Simulation summary

Calculations on Mo$_{2}$GaC MAX phase in P6$_{3}$/mmc (-2% uniaxial strain along [1-100]) with GGA-PBEsol yield a volume of 12.9 Å³ per atom.

Calculations on YTlSSe in P-6m2 with HSE yield a volume of 27.7 Å³ per atom.

Calculations on Sr$_{3}$InO in Pm-3m with r²SCAN yield a volume of 28.2 Å³ per atom.

With r²SCAN+D3(BJ)+SOC, we obtain for Y$_{3}$GaO$_{6}$ in Cmc2$_{1}$ a volume of 13.1 Å³ per atom.

Calculations on LuHf$_{2}$NbO$_{8}$ in I-4 with HSE yield a volume of 11.4 Å³ per atom.

With HSE, we obtain for Ag$_{2}$Sb in Fm-3m a volume of 23.5 Å³ per atom.

With TM, we obtain for TiNiPd2 in P4/mmm (at 9 GPa) a volume of 13.1 Å³ per atom.

With GGA-PBEsol, we obtain for pyrite-type GeN$_{2}$ a volume of 8.6 Å³ per atom.

With PET-OMat-S (machine-learned potential), we obtain for InAg$_{2}$Bi in Pm (at 8 GPa) (remark: doubtful: it relaxed to a cell whose proportions differ from the given one's by over 8%) a volume of 21.4 Å³ per atom.

Calculations on PdNiGe in P4/nmm with DFT-LDA yield a volume of 13.0 Å³ per atom.

With HISS, we obtain for RbSrRhF6 in P312 a volume of 17.3 Å³ per atom.

With r²SCAN+D3(BJ)-ATM, we obtain for B$_{2}$PAs in P-4m2 a volume of 12.5 Å³ per atom.

Calculations on CaCu$_{2}$GaAl in I-4m2 with GGA-PBEsol yield a volume of 17.2 Å³ per atom.

With GGA-PBEsol, we obtain for Cu3Au3As2 in Fmmm a volume of 25.6 Å³ per atom.

Calculations on InGaSbN in P4/nmm with HSE yield a volume of 20.5 Å³ per atom.

With DFT-LDA, we obtain for ZrTiTe$_{4}$ in C2/m (+2.4% uniaxial strain along [100]) a volume of 27.4 Å³ per atom.

With HSE, we obtain for Ca$_{6}$Ge$_{2}$O in Fm-3m a volume of 24.6 Å³ per atom.

Calculations on PdCuGa$_{4}$ in P4/mmm with r²SCAN yield a volume of 16.6 Å³ per atom.

With HSE, we obtain for Zn$_{2}$GeSiAs$_{4}$ in I-42m a volume of 22.2 Å³ per atom.

Calculations on cassiterite (SnO$_{2}$) (-1% uniaxial strain along [001]) with GGA-PBEsol yield a volume of 12.2 Å³ per atom. Experiment gives unstrained SnO2 (P42/mnm) a volume of 11.92 Å³/atom (diffraction).

With PET-OMAD-S+D3(BJ) (machine-learned potential), we obtain for ZnGa$_{2}$S$_{2}$Te$_{2}$ in C2 a volume of 24.0 Å³ per atom.

Calculations on CF$_{5}$NS$_{2}$ in P-1 (at 1 GPa) with HSE06+D3(BJ) yield a volume of 14.2 Å³ per atom. Experimentally, CF5NS2 (P-1) at ambient pressure has a volume of 15.72 Å³/atom (diffraction).

With r²SCAN, we obtain for In$_{2}$GaAlAs$_{4}$ in I-4 a volume of 25.4 Å³ per atom.

With r²SCAN, we obtain for CuGeF$_{6}$ in P-1 (-0.5% biaxial strain in the (001) plane) a volume of 11.6 Å³ per atom.

With BLYP, we obtain for Zr$_{3}$Ag$_{2}$PdAl$_{3}$ in P-62m a volume of 19.3 Å³ per atom.

Calculations on ScRuPtSn in I-4m2 with DFT-LDA yield a volume of 16.2 Å³ per atom.

With HSE, we obtain for HfRhNiSn in F-43m a volume of 16.0 Å³ per atom.

Calculations on Mg$_{2}$HfO$_{4}$ in Fd-3m with PET-MAD-S 1.6 (machine-learned potential) yield a volume of 11.3 Å³ per atom.

Calculations on PdPtAuCu$_{2}$ in Cm (at 2.5 GPa) with HSE yield a volume of 14.2 Å³ per atom.

Calculations on NbIrCo in P63/mmc with r²SCAN yield a volume of 13.8 Å³ per atom.

With DFT-LDA, we obtain for RbCdClBr$_{2}$ in P2$_{1}$/m (+1.5% biaxial strain in the (001) plane) a volume of 30.1 Å³ per atom.

Calculations on ScAs$_{3}$Se$_{6}$ in R3m with HSE06+D3(BJ) yield a volume of 21.8 Å³ per atom.